Task: estimate the r2SCAN result for Ni8PdPt6 (space group C2/m).
Answer: number of electrons in occupied 3d states per Ni atom 8.7, normalized first moment of the occupied Ni 3d projected density of states about E_F -2.12 eV, number of electrons in occupied 4d states per Pd atom 9.3, normalized first moment of the occupied Pd 4d projected density of states about E_F -3.33 eV, number of electrons in occupied 5d states per Pt atom 9.0 and normalized first moment of the occupied Pt 5d projected density of states about E_F -3.79 eV

Q: What does r2SCAN+rVV10 give for C₁₂H₃₃F₁₂N₆NaO₁₂Si₂ (space group P-1, No. 2)?
A: The dE_g/dP is -51.5 meV/GPa, the calculated bandgap volume deformation potential α_V is 1.41 eV, the calculated slope of the minimum direct gap vs. ln(V/V_0) is 1.63 eV and the bulk modulus under hydrostatic loading is 27.3 GPa.

Task: estimate the r2SCAN result for V6InGa (space group Pm-3).
Answer: DOS at E_F 0.66 per eV per atom

Task: estimate the r2SCAN shifted to the HSE06 gap result for NpThNa₂N₄ (space group P2/m, No. 10).
Answer: calculated E_onset − E_g 0.56 eV, energy at which direct absorption first reaches 10 per micrometre 2.92 eV, direct optical absorption coefficient α at λ = 589 nm 0.0071 per μm and η_max of an ideal 0.5 μm thick solar cell (direct transitions only) 10.2 %

Q: What does r2SCAN give for P2O5 (space group Fdd2)?
A: The hole effective mass along c is 5.5 m_0, the effective mass of holes in the b direction is 11 m_0 and the hole effective mass along a is 26 m_0.

Q: What does HSE06 give for Ga₂Sr₃S₆ (space group C2/c, No. 15)?
A: The calculated electronic band gap is 4.0 eV.

Q: What does r2SCAN give for AgPO₄ (space group C2/c, No. 15)?
A: The main component V_zz of the EFG tensor at Ag is -10.7 ×10²¹ V/m², the EFG asymmetry parameter η at the Ag site is 0.27, the main component V_zz of the EFG tensor at P is 0.75 ×10²¹ V/m² and the EFG asymmetry parameter η at the P site is 0.80.

Q: What does r2SCAN give for Ga₁₁ZnCo₄ (space group P2/m, No. 10)?
A: The ρλ along the worst axis is 53.8 ×10⁻¹⁶ Ω m².

Task: estimate the r2SCAN result for AuScY₂N (space group P4/mmm, No. 123).
Answer: PDOS(E_F) of yttrium 4d orbitals per eV per atom of Y 0.56, PDOS(E_F) of scandium 3d orbitals per eV per atom of Sc 0.60, PDOS(E_F) of gold 5d orbitals per eV per atom of Au 0.086 and PDOS(E_F) of nitrogen 2p orbitals per eV per atom of N 0.013

In the lab, As2Se3 (P21/c) shows a volume of 25.93 Å³/atom (diffraction).
Q: What does r2SCAN+rVV10 give for As2Se3 (space group P-31c)?
A: The volume per atom is 24 Å³ per atom.

Q: What does r2SCAN+U give for CoFe5(PO4)6 (space group R3)?
A: The volume per atom is 12 Å³ per atom.

Q: What does r2SCAN give for Pt₄MgLa (space group F-43m, No. 216)?
A: The calculated E_gap with SO coupling is 0.00 eV.